compound, symmetry, system, method, remark, formation energy [eV per atom], experiment
PbNa2F2I4, #139, -, PBEsol, -, -1.2, -
CaTaN2, I41/amd, -, PET-OMAD-S (machine-learned potential), -, -1.3, "CaTaN2 (R-3m): formation enthalpy = -643.7 kJ/mol (powder, high-temperature oxide melt drop solution calorimetry)"
ZnHg3Se2Te2, #160, -, r²SCAN, -, -0.3, -
ScCuNiGe2, I-4m2, -, PBEsol, -, -0.5, -
TiZr3Sb2As2, #164, "P3m1-ordered, unlike-pair fraction 5%", r²SCAN, doubtful: a label or description may not fit the structure that was computed, -1.1, -
LuLi2NaP2, #164, -, MACE-MPA-0 (machine-learned potential), -, -0.9, -
Ti2LaKO6, #123, -, r²SCAN, -, -3.4, -
MAX-phase GaV2C, -, -, RPA@r²SCAN, -, -0.6, -
Zn3La2Si, #69, -, optB88-vdW, doubtful: it includes the strain energy of another functional's geometry, -0.5, -
Ga2TaO4, #74, -, HSE06, doubtful: it includes the strain energy of another functional's geometry, -1.7, -
PdSi2, Fm-3m, -, RPA@r²SCAN, -, -0.1, -
SrWNiAs2, I-4m2, -, r²SCAN, -, -0.5, -
In6GaAsP2Sb4, Cm, -, PBEsol, -, -0.1, -
RbAsCl4, #5, -, PBEsol, -, -1.2, -
Mo3P2, #127, -, PET-OMat-S (machine-learned potential), -, -0.3, -
Au7Nb6, #166, -, vdW-DF2, doubtful: it includes the strain energy of another functional's geometry, 0.3, -
NbAg3SeTe3, #160, -, r²SCAN, -, -0.4, -
SnAlCuSe4, #74, -, r²SCAN, -, -0.6, -
MnScCsCl6, #149, -, r²SCAN, -, -2.2, -
lanthanum(III) phosphate, #88, -, r²SCAN, -, -3.3, "LaPO4 (P21/c): formation enthalpy = -1994 kJ/mol (powder, 298 K, oxide melt solution calorimetry)"
Pt3Ti2S4Se6, #156, -, r²SCAN+D3(BJ), doubtful: it includes the strain energy of another functional's geometry, -0.8, -
CdCl2-type cobaltous chloride, #166, -, RPA@r²SCAN, -, -1.0, "formation enthalpy = -312.5 kJ/mol (hexagonal, 298 K)"
Pt5ScSb, #123, -, PET-MAD-S 1.6 (machine-learned potential), -, -0.8, -
CoMn4Nb, #216, -, GAM, doubtful, 0.3, -